Calculated properties

CdPb2S2Se (C2/m) was studied in SOGGA (remark: doubtful: it includes the strain energy of another functional's geometry), where its energy relative to the Imm2 order equals -1.803 meV/atom. Within LDA, Cu4ScZr3 (I4/mmm) (ordering with I4/mmm symmetry, 50% of pairs unlike) (remark: doubtful: it includes the strain energy of another functional's geometry) is found to have an energy relative to the P4/mmm order of 7.114 meV/atom. Within GGA-PBEsol, In2OTi6 (P-3m1) (initially C2/m) is found to have a density of states within about 0.2 eV of the Fermi level of 1.112 states/eV per atom and an energy relative to the P-3m1 structure of 0.00 meV/atom. Al6Rh5Ru (Cmmm) was studied in LDA, where its formation energy equals -1.06 eV/atom. Ag3C6CsK2 (C2/m) was studied in evGW@r2SCAN, where its calculated band gap equals 4.91 eV. NiRh6V5 (Immm) (-1% [100] uniaxial strain) was studied in r2SCAN+rVV10, where its density of states within about 0.4 eV of the Fermi level equals 0.919 states/eV per atom. Within r²SCAN, Cu2S3Si (Cm) (remark: doubtful: the gap is so narrow that the bands may be crossed or inverted) is found to have a calculated band gap of 0.06 eV. Experiment gives Cu2S3Si (phase not stated) a band gap of 2.56 eV. Within r²SCAN, CsLaCdTe3 (Cmcm) (+0.75% uniaxial strain along [100]) is found to have a volume of 41.1 Å³/atom. In experiments on unstrained CsLaCdTe3 (Cmcm), the volume is 39.28 Å³/atom (293 K, diffraction). Ga3InP4 (P3m1) was studied in r2SCAN+rVV10, where its calculated band gap equals 1.25 eV. B4Ta3V (Pmm2) was studied in RPA@r2SCAN, where its formation energy equals -0.84 eV/atom. Br3ClV (Pmn2_1) (at p = 1 GPa) was studied in r2SCAN+D3(BJ) (remark: doubtful: the run may have ended in a false, metastable or unconverged electronic or spin state), where its density of states within about 0.2 eV of the Fermi level equals 0.870 states/eV per atom and its largest spin moment on one atom equals 1.130 μB. Within LDA, CaWSe4 (I41/a) (remark: doubtful: it includes the strain energy of another functional's geometry) is found to have a formation energy of -0.61 eV/atom. Br3Cs3MoO3 (R3) was studied in GGA-PBEsol, where its formation energy equals -1.86 eV/atom. CoCuS2Y4 (Amm2) ((001) in-plane biaxial strain of +1.5%) was studied in r²SCAN, where its volume equals 21.5 Å³/atom. LaHfSbO6 (P312) (+1% biaxial strain in the (11-20) plane) was studied in HSE06, where its volume equals 14.5 Å³/atom. Within r2SCAN+rVV10, L10 GaMn (remark: not the ground state; doubtful: it relaxed to a cell whose proportions differ from the given one's by over 8%) is found to have a magnetic moment of 0.00 μB/atom. Within r²SCAN, AuIn2Ni5 (I4/mmm) (at the lattice parameters of CoNi5In2) is found to have an elastic constant C13 of 188.9 GPa, an elastic constant C33 of 264.6 GPa, an elastic constant C44 of 122.1 GPa, a largest spin moment on one atom of 0.314 μB, a Poisson's ratio (Hill average) of 0.335 and a longitudinal speed of sound in a polycrystal of 5.338 km/s. Within GGA-PBEsol, B4BaNb (P6/mmm) (remark: without LO-TO splitting) is found to have a highest zone-center phonon of 762 cm-1. Within HSE06, Mg3Y3RhAgZn (P-6) is found to have a calculated band gap of 0.00 eV. Ni4Pt7 (P-1) was studied in GGA-PBEsol, where its longest distance from Pt to its first shell of neighbours equals 2.752 Å. Within vdW-DF-C09, Ge6H22N2O6P2 (P2_1/c) (remark: doubtful) is found to have a hole mass (harmonic mean over directions) of 3.640 m_e. Within r²SCAN, Pd2V (Immm) ((010) in-plane biaxial strain of +1%) is found to have a lattice constant a of 2.747 Å, a lattice constant b of 3.718 Å, a lattice constant c of 8.338 Å, a density of 10.29 g/cm³, a mean distance to the nearest neighbour of 2.674 Å and a shortest distance from Pd to its first shell of neighbours of 2.674 Å. As measured, Pd2V (Immm) has a = 2.75, b = 3.751, c = 8.25 Å (diffraction, on the paper's own axes). Pt5V3 (Cmmm) was studied in SevenNet-0 (machine-learned potential), where its formation energy equals -0.52 eV/atom. Within HSE06, In3Pu (Pm-3m) (remark: not the ground state) is found to have a calculated band gap of 0.00 eV. H5InNa2 (P4/mmm) was studied in GGA-PBEsol, where its formation energy equals 0.09 eV/atom. CaK2MnO8V2 (P-3m1) was studied in r²SCAN, where its formation energy equals -2.61 eV/atom. Within SevenNet-l3i5 (machine-learned potential), Nb2Ti3V4 (P-3m1) (remark: doubtful: it relaxed to a cell whose proportions differ from the given one's by over 8%) is found to have a shear modulus (Hill average) of 25.30 GPa, a Young's modulus (Hill average) of 71.69 GPa, an elastic constant C11 of 182.4 GPa, an elastic constant C12 of 129.5 GPa, an elastic constant C13 of 131.0 GPa and an elastic constant C33 of 153.4 GPa. Within GW (G0W0 from LDA), yttrium tantalate (P-4m2) (at p = 5 GPa) is found to have a calculated band gap of 3.94 eV. Experiment gives YTaO4 (phase not stated) at ambient pressure an optical gap of 5.2 eV (luminescence excitation spectrum). CrCuGa2Hf2Ir2 (P-4m2) was studied in MACE-MPA-0 (machine-learned potential), where its volume equals 15.6 Å³/atom. Within r²SCAN, BaAgPO4 (I-4) is found to have a hole mass (harmonic mean over directions) of 6.639 m_e and a median energy of the optical transitions of 11.02 eV. AlCa6GaO2 (Fm-3m) was studied in LDA (remark: doubtful: it includes the strain energy of another functional's geometry), where its formation energy equals -1.62 eV/atom. CrMo2N5W2 (P3m1) (at p = 15 GPa) was studied in optB88-vdW, where its calculated band gap equals 0.00 eV.